First-principles data

Na2MoBr6 (R-3) by HISS → maximum site-projected spin moment 1.696 μ_B
AlGa₃InSb₅ (R3m), (0001)-plane biaxial strain: +2%, cell clamped out of plane by HISS → calculated E_g 0.64 eV
MgTe (R3̄m), +2% axial strain in the [112̄0] direction by r2SCAN+D3(BJ) (remark: without LO-TO splitting) → highest phonon wavenumber at q = 0 (without LO–TO splitting) 258 1/cm
AlLuMgO₄ (Imma) by r²SCAN (remark: without LO-TO splitting) → highest phonon wavenumber at q = 0 (without LO–TO splitting) 675 1/cm
GaBaKO₃ (C2/m) by r²SCAN → maximum zone-centre vibrational frequency of the computational cell 730.6 1/cm
CdSrO₂ (P4/mmm), lattice fixed to that of SrCuO₂ by SCAN → density of electronic states g(E) within roughly 0.2 eV on either side of the Fermi level 0.145 states/eV per atom
AlW₂ZrC₂ (P6₃/mmc) by MS2 (remark: doubtful: it includes the strain energy of another functional's geometry) → formation energy from the elements -0.32 eV atom⁻¹
CuMoNbTi (F4̄3m), (001)-plane biaxial strain: +1%, cell clamped out of plane by TM → density of electronic states g(E) within roughly 0.2 eV on either side of the Fermi level 1.009 states/eV per atom, mean Fermi velocity ⟨v_F⟩ 3.278 10⁵ m/s
HgSn₂Pb₂S₅ (Cm), +1.5% equibiaxial strain in (010) by HSE → cell volume per atom 26.6 Å^3/atom
RuYCsH₆ (F4̄3m) by GGA-PBEsol (remark: without LO-TO splitting) → highest phonon wavenumber at q = 0 (without LO–TO splitting) 1734 1/cm
Ca6Pd2SbAu3 (Immm) by OFR2 → formation energy from the elements -0.75 eV atom⁻¹
In₃ZrHf₂Mg₆ (C2/m), under 4 GPa pressure by MACE-MPA-0 (machine-learned potential) → cell volume per atom 20.4 Å^3/atom
Ga4As3N (P-43m) by WC → calculated E_g 0.00 eV
Co₂CaO₆ (P3̄1m), +2.25% [112̄0] uniaxial strain, lateral dimensions fixed by GGA-PBEsol → lowest zone-center optical phonon frequency (negative if imaginary) 170.5 1/cm
Al₃CuTi₂ (R3̄m) by LDA → cell volume per atom 14.5 Å^3/atom
GaMg (Cmmm) by PET-MAD-S 1.6 (machine-learned potential) → cell volume per atom 18.7 Å^3/atom; vs observed: GaMg (I41/a): volume 19.16 Å³/atom (diffraction)
Hf₂S (P6₃/mmc), -0.75% equibiaxial strain in (0001) by MS-B86bl → strain energy 1.793 meV/atom, direction-averaged in-plane stress σ_ip (positive for tension) -1.743 GPa
Hg₂Rb₂TeSe (C2/m) by GGA-PBEsol → orientationally averaged effective hole mass (harmonic average) 0.656 m₀
Si₂N₂O (Cmc2₁), (001)-plane biaxial strain: +4.5%, cell clamped out of plane by PET-OMAD-S (machine-learned potential) → strain energy 56.42 meV/atom, direction-averaged in-plane stress σ_ip (positive for tension) 16.31 GPa
Pt₂Te (P6₃/mmc) by GGA-PBEsol → density of electronic states g(E) within roughly 0.2 eV on either side of the Fermi level 0.468 states/eV per atom
HgLiRbTe₂ (I4̄m2) by revM11 → calculated E_g 5.15 eV
In₂ZnS₂Se₂ (P1), under 2 GPa pressure by HSE → d_max from Se to its first coordination shell 2.578 Å, ΔV/V -5.101 %
KLiCdO2 (P3m1) by GGA-PBEsol → m_e* 0.29 m₀
BeBa₃N₂S (P4/mmm) by HISS+SOC → calculated min. direct gap 1.238 eV, orientationally averaged effective hole mass (harmonic average) 0.756 m₀